{"compound": "ZrOTe", "space_group": "P4/nmm", "method": "DFT (r2SCAN)", "volume [Å³/atom]": 21}
{"compound": "Ca4ZnO5", "space_group": "I4", "method": "PBEsol, with the gap widened to HSE06's", "electronic permittivity with the gap widened to HSE06's": 3.6, "static permittivity with the gap widened to HSE06's": 26.5}
{"compound": "Lu2Ni12As7", "space_group": "P-6", "method": "r2SCAN, with independent particles", "film's extinction coefficient k at 193 nm": 1.78, "film's refractive index n at 193 nm": 1.95, "thickness for an optical density of 3 at 193 nm [nm]": 59}
{"compound": "ilmenite-type MgGeO3", "method": "AMSET (on r2SCAN's bands)", "mobility of electrons in the photodiode [cm²/(V s)]": 224.4, "mobility of holes in the photodiode [cm²/(V s)]": 9.1}
{"compound": "hexagonal Rb2MnF6", "method": "hybrid DFT (HSE06)", "volume [Å³/atom]": 17, "measured": "volume = 15.67 Å³/atom (diffraction)"}
{"compound": "Gd2(CN2)NBr", "space_group": "Cmmm", "method": "DFT (r2SCAN)", "bulk modulus [GPa]": 89}
{"compound": "defect chalcopyrite ZnGa2S4", "space_group": "I-4", "method": "DFT (r2SCAN)", "calculated least direct gap [eV]": 2.91}
{"compound": "Co6Ge2B", "space_group": "Amm2", "system": "(011) face", "method": "DFT (r2SCAN)", "surface energy [J/m2]": 1.5}